First-principles data

Crystal, Symmetry, System, Theory, Mean atomic volume [Å3/atom], measured
SnSiC2, "P-4m2, #115", uniaxial strain ε = -0.8% along [100], PET-MAD-S 1.6 (machine-learned potential), 12.9, -
PdCdSi, "Fmmm, #69", -, PBEsol, 16.7, -
InGa2N3, "C222, #21", -, r²SCAN, 12.7, -
Fe, "I4/mmm, #139", under biaxial strain of -1.2% in the (110) plane, MEAM (force field), 11.5, "unstrained Fe (Im-3m): volume 11.64 Å³/atom (10 K, diffraction)"